Crystal & Space group & Case & Theory & Remark & Result & measured \\
\hline
WS2 & P63/mmc & +3% [11-20] uniaxial strain & DFT-r2SCAN & - & mean electronic relative permittivity 11.38; long-wavelength refractive index (mean over directions) 3.373 & unstrained WS2 (3R, R3m): electronic permittivity = 6.8 (along c, from reflectance at 0.83 um, at liquid-nitrogen temperature); unstrained WS2 (layered, uniaxial, P63/mmc): refractive index = 2.44 (at 1550 nm, along c, spectroscopic ellipsometry) \\
In4Se3S & - & two-dimensional crystal & HSE06@PBE & doubtful & electron affinity 4.22 eV & - \\
K5AgS3 & P-62m & - & DFT (LDA) & - & mean electron effective mass 0.28 electron masses & - \\
M'-type TaYO4 & - & - & DFT-PBE & - & hole mass (harmonic mean over directions) 2.086 m_e & - \\